How well do first-principles methods describe MnRhCoGe (F-43m)?

Lattice constant a: expt.: 5.89 Å (LiMgPdSn-type (Y-type) cubic Heusler, 300 K, powder XRD) | calculated: DFT-r2SCAN 5.894 Å; DFT-PBEsol 5.847 Å
Net moment: expt.: 1.225 μB (saturation moment per atom, LiMgPdSn-type (Y-type) cubic Heusler, 5 K, vibrating sample magnetometry up to 50 kOe) | calculated: v2-sregTM 1.25 μB/atom; DFT-r2SCAN 1.263 μB/atom; PBEsol+SOC 1.252 μB/atom; r2SCAN-L 1.252 μB/atom; DFT-HSE06 1.294 μB/atom; AM05 1.246 μB/atom; r2SCAN+SOC 1.263 μB/atom; DFT (LDA) 1.237 μB/atom; DFT-PBE 1.25 μB/atom; DFT-PBEsol 1.25 μB/atom